Simulation summary

DFT-PBEsol run on GeSb2Se4 (I-4m2, no. 119), at 1 GPa finished: lattice constant a = 5.620 Å, lattice constant c = 11.07 Å, density = 6.006 g/cm³, mean distance to the nearest neighbour = 2.773 Å, shortest distance from Ge to its first shell of neighbours = 2.723 Å, longest distance from Ge to its first shell of neighbours = 2.811 Å
PBE+D3(BJ) run on Sb8Te9 (R-3m, no. 166) finished: lattice constant a = 4.286 Å, lattice constant c = 100.4 Å, density = 6.623 g/cm³, mean distance to the nearest neighbour = 3.021 Å, shortest distance from Te to its first shell of neighbours = 3.003 Å, longest distance from Te to its first shell of neighbours = 3.160 Å [lab value: a = 4.274, c = 102.69 Å (293 K, diffraction)]